Pb₂MoWO₈ (I4̄, tetragonal), -3% axial strain along [110] at fixed cross-section
functional: HSE06@PBE
computed smallest direct gap: 3.957 eV

ScGa3N4 (P-6m2), at 3 GPa
functional: GGA-PBE
lattice constant a: 3.463 Å
lattice constant c: 9.029 Å
density: 5.493 g/cm³
mean distance to the nearest neighbour: 1.999 Å
shortest distance from N to its first shell of neighbours: 1.999 Å
longest distance from N to its first shell of neighbours: 2.308 Å

ZrMoSi (P6̄2m, hexagonal)
functional: GGA-PBEsol
formation energy: -0.70 eV/atom

Sc₂InN₃ (Immm, orthorhombic), applied [100]–[010] shear of +2.25%
functional: HSE
computed smallest direct gap: 2.877 eV

Cd₂SSe (P3m1, trigonal), (112̄0) plane strained biaxially by +2.25%, remaining dimensions unchanged
functional: MACE-MPA-0+D3(BJ) (machine-learned potential)
energy relative to the unstrained cell: 9.131 meV/atom
mean in-plane stress, positive in tension: 2.287 GPa

L12 TaRh3 (Pm-3m)
functional: PW91
volume: 14.8 Å³/atom
experiment: volume = 14.38 Å³/atom (diffraction)

Sr₄Mg₃FeF₁₆ (Cm, monoclinic)
functional: r²SCAN
magnetic moment: 0.17 μB/atom

TaNi₃ (Pmmn, orthorhombic)
functional: EAM (force field)
volume: 11.9 Å³/atom
experiment: volume = 12.22 Å³/atom (diffraction)

Cd₄HgSe₅ (I4̄, tetragonal)
functional: MACE-MPA-0 (machine-learned potential)
volume: 30.5 Å³/atom

Co₃Ag₂Cu (P3m1, trigonal), -1.6% (0001) biaxial strain
functional: MACE-MPA-0 (machine-learned potential)
energy relative to the unstrained cell: 7.191 meV/atom
mean in-plane stress, positive in tension: -5.485 GPa

TiMoS₂Se₂ (P3m1, trigonal), +1.5% axial strain along [112̄0] at fixed cross-section
functional: PBE+D3(BJ)
remark: doubtful: the average over energy may be far from the value at the Fermi level itself, and can even change the other way
density of states within about 0.4 eV of the Fermi level: 0.286 states/eV per atom

TiNiGeV (Pmn2₁, orthorhombic)
functional: GGA-PBEsol
density of states within about 0.2 eV of the Fermi level: 1.044 states/eV per atom